Simulation summary

Crystal; Symmetry; Case; lab value; Functional; Remark; Result
β-TaNO; P21/c; +0.8% biaxial strain in the (010) plane; unstrained TaNO (P21/c): smallest direct gap 2.67 eV (powder, optical); HSE; -; theoretical smallest direct gap 3.448 eV
tin disulfide; Fd-3m; -; SnS2 (CdI2 type (C6), P-3m1): smallest direct gap 2.88 eV (direct transition, optical absorption); DD-r²SCANH; -; theoretical smallest direct gap 2.541 eV
CsCaCO3F; P-6m2; fixed CsSrCO3F cell; -; r²SCAN; -; theoretical smallest direct gap 4.740 eV
Cd2HgSe3; Cc; -0.75% (001) biaxial strain; -; TPSS; -; theoretical smallest direct gap 0.211 eV
AgScSnO4; I-4; -; -; HSE; -; theoretical smallest direct gap 3.222 eV
NaAl2S3I; Cm; -1.5% (001) biaxial strain; -; mBEEF; doubtful: the cell may not be fully relaxed; theoretical smallest direct gap 3.291 eV
TiGeO4; Cmmm; fixed HfGeO4 cell; -; rSCAN; -; theoretical smallest direct gap 1.305 eV
Ga3AlPAs3; R3m; -1.2% (11-20) biaxial strain; -; HSE; -; "theoretical smallest direct gap 1.864 eV; energy relative to the unstrained cell 3.425 meV/atom; mean in-plane stress, positive in tension -2.075 GPa"
TiSn2S3Se3; P3m1; -; -; HSE06+D3(BJ); -; "theoretical smallest direct gap 1.069 eV; hole mass (harmonic mean over directions) 0.248 m_e; shear modulus (Hill average) 28.57 GPa; Young's modulus (Hill average) 70.39 GPa; elastic constant C11 139.9 GPa; elastic constant C12 34.11 GPa"
HfSe3; P21/m; +1.5% uniaxial strain along [010]; -; HSE06+D3(BJ); -; "theoretical smallest direct gap 1.157 eV; energy relative to the unstrained cell 2.063 meV/atom; uniaxial stress, positive in tension 1.988 GPa"
strontium pyroantimonate weberite; -; -1.6% (001) biaxial strain; -; HSE; -; theoretical smallest direct gap 3.889 eV
CsLiCu2Br4; I222; uniaxially strained by -1% along [100]; -; DD-RSH-CAM; doubtful: the differences between the cells may be largely numerical noise or rounding; theoretical smallest direct gap 6.507 eV
aluminum niobate; I41md; -; -; GGA-PBEsol; -; theoretical smallest direct gap 2.101 eV
orthorhombic Sb2Se3; Pnma; -; smallest direct gap 1.17 eV (orthorhombic, 298 K); B3PW91; -; theoretical smallest direct gap 1.982 eV
BaHBrCl; Pm; under an applied pressure of 1 GPa; -; r²SCAN; -; theoretical smallest direct gap 5.668 eV
PtSSe; C2/m; -; -; HSE; -; theoretical smallest direct gap 1.668 eV